{"formula": "BaCuZn2", "sg": "R-3m, rhombohedral", "xc": "r²SCAN", "lowest zone-center optical phonon frequency (negative if imaginary) [cm⁻¹]": 52.31}
{"formula": "AuGeAs2", "sg": "C2/m", "xc": "r2SCAN+SOC", "average volume per atom [Å³/atom]": 20}
{"formula": "Mn4BC", "sg": "I422", "xc": "MS-B86bl", "electronic DOS in a window of about ±0.2 eV centered on the Fermi energy [states/eV per atom]": 1.126}
{"formula": "Zr2PdIrCu2In2", "sg": "P-4m2, tetragonal", "xc": "MACE-MPA-0 (machine-learned potential)", "heat of formation [eV/atom]": -0.4}
{"formula": "Li2BaTe2", "sg": "P-3m1", "xc": "r²SCAN", "directionally averaged hole effective mass (harmonic mean) [m_e]": 0.484}
{"formula": "Ca3PdAs4", "sg": "Immm, orthorhombic", "case": "on the lattice of Sr3PdAs4", "xc": "BEEF-vdW", "calculated electronic band gap [eV]": 0.0}
{"formula": "Ti3Si4C7", "sg": "R3m, rhombohedral", "xc": "optB86b-vdW", "remark": "doubtful", "CBM effective mass [m_e]": 0.78}
{"formula": "ZnPI", "sg": "Cmcm, orthorhombic", "xc": "rVV10", "average volume per atom [Å³/atom]": 28}
{"formula": "Ga5NP4", "sg": "R3m", "xc": "HSE06", "calculated smallest direct gap [eV]": 0.308, "directionally averaged hole effective mass (harmonic mean) [m_e]": 0.227}
{"formula": "CsH2PO3S", "sg": "Cm", "xc": "TPSS", "remark": "doubtful", "directionally averaged hole effective mass (harmonic mean) [m_e]": 4.715}
{"formula": "Cd2Zn3S2Se3", "sg": "Imm2", "case": "+1% biaxial strain in the (001) plane", "xc": "HSE06", "calculated electronic band gap [eV]": 2.0}
{"formula": "SrMgYWO6", "sg": "Cm, monoclinic", "xc": "HSE06", "bulk modulus K [GPa]": 154}
{"formula": "LaEr2Al", "sg": "P4/mmm, tetragonal", "xc": "r²SCAN", "remark": "doubtful", "electronic DOS in a window of about ±0.2 eV centered on the Fermi energy [states/eV per atom]": 1.577}
{"formula": "Sn3CSi2", "sg": "Imm2", "xc": "HISS", "calculated electronic band gap [eV]": 0.0}
{"formula": "LaScO2Te", "sg": "I4mm, tetragonal", "xc": "r²SCAN", "remark": "without LO-TO splitting", "top zone-centre optical mode [cm⁻¹]": 473}
{"formula": "Mo2CrMn3", "sg": "R-3m", "case": "+0.5% biaxial strain in the (0001) plane", "xc": "GGA-PBEsol", "remark": "without LO-TO splitting", "top zone-centre optical mode [cm⁻¹]": 357}
{"formula": "double perovskite Ba2ZnWO6", "case": "+2.4% biaxial strain in the (110) plane", "xc": "BLYP", "average volume per atom [Å³/atom]": 15, "measured": "unstrained Ba2ZnWO6 (Fm-3m): volume = 13.37 Å³/atom (diffraction)"}
{"formula": "Ba2HgIn", "sg": "Fm-3m", "xc": "PET-OMAD-S (machine-learned potential)", "remark": "without LO-TO splitting", "top zone-centre optical mode [cm⁻¹]": 85}
{"formula": "HfZr2O6", "sg": "Cm, monoclinic", "xc": "GGA-PBEsol", "remark": "doubtful", "directionally averaged hole effective mass (harmonic mean) [m_e]": 1.909}
{"formula": "Sr2ZnBiAs", "sg": "Cmc21, orthorhombic", "xc": "GGA-PBEsol", "lowest zone-center optical phonon frequency (negative if imaginary) [cm⁻¹]": 40.29}
{"formula": "ZrTiPbO2", "sg": "Cmcm", "xc": "GGA-PBEsol", "lowest zone-center optical phonon frequency (negative if imaginary) [cm⁻¹]": 72.62}
{"formula": "Cu4Sn", "sg": "I4/m", "case": "+0.8% biaxial strain in the (001) plane", "xc": "HSE06", "lowest zone-center optical phonon frequency (negative if imaginary) [cm⁻¹]": 89.96}
{"formula": "Sr6S5Te", "sg": "C2/m, monoclinic", "xc": "GGA-PBEsol", "average volume per atom [Å³/atom]": 28}
{"formula": "Ce4Mn4Si3Ge", "sg": "I4mm, tetragonal", "xc": "r²SCAN", "calculated electronic band gap [eV]": 0.0}